Computed values

compound	symmetry	case	experimental value	method	remark	result
Au$_2$Cs$_3$Br	Immm, #71	external pressure of 4 GPa	-	HSE06	without LO-TO splitting	maximum zone-center phonon frequency (no LO-TO splitting) 119 cm^-1
AgLuSrSe$_3$	Cmcm, #63	lattice parameters set to SrLaAgSe$_3$ values	-	PBEsol	-	calculated band gap 1.48 eV
4H-SnS2	P63mc	-	SnS2 (P-3m1): smallest direct gap 2.88 eV (optical measurement)	B3LYP	-	calculated direct gap E$_g$,dir 3.001 eV
Cs3InP2	Ibam	-	-	MACE-MPA-0 (machine-learned potential)	-	ΔH$_f$ -0.36 eV/atom